[PBEsol] orthorhombic MnMo in No. 65, (010) surface, film thickness 6.4 Å (remark: doubtful): net spin moment = 0.6 μB/atom
[PBE] hexagonal CoRh in No. 187, (11-20) surface, film thickness 5.3 Å: net spin moment = 1.5 μB/atom
[PBEsol] hexagonal Co3Rh in No. 187: net spin moment = 1.4 μB/atom
[LDA] orthorhombic LaMnSi2 in No. 63: net spin moment = 0.4 μB/atom [measured: net moment 0.45 μB/atom (extrapolated to infinite field, at 4.2 K, by magnetic measurements, on a polycrystal)]
[HSEsol] CdNiCl4 in C2/m, sheet, 2 layers: net spin moment = 0.3 μB/atom
[PBE] hexagonal FeGe in P6/mmm: net spin moment = 0.7 μB/atom [measured: FeGe (cubic B20, P213): saturation moment per atom 0.5 μB]
[PBEsol] tetragonal CoFeMnNi in No. 99, (110) surface, film thickness 8.2 Å: net spin moment = 2.2 μB/atom
[LDA] hcp Ni in No. 194, (10-10) surface, film thickness 10.6 Å: net spin moment = 0.6 μB/atom
[PBE] tetragonal AlCoCuMn in No. 99 (remark: not the ground state): net spin moment = 1.1 μB/atom
[PBE] Sc2V in P-6m2, (11-20) surface, 9.4 Å film: net spin moment = 0.6 μB/atom
[LDA] orthorhombic CoFe2Ni in No. 47, (110) surface, film thickness 3.9 Å: net spin moment = 1.9 μB/atom
[TPSS] monoclinic CdMnO2 in No. 8: net spin moment = 1.2 μB/atom
[WC] Co in Fm-3m: net spin moment = 1.6 μB/atom [measured: saturation moment per atom 1.7 μB (fcc, approximate value)]
[HSE06] tetragonal BaO4RhSr in No. 107 (remark: doubtful): net spin moment = 0.1 μB/atom
[rev-vdW-DF2] trigonal H2NiO2 in No. 164, 2D sheet, 3 ML: net spin moment = 0.4 μB/atom
[PBEsol] Co2AlO4 in Fd-3m: net spin moment = 1.0 μB/atom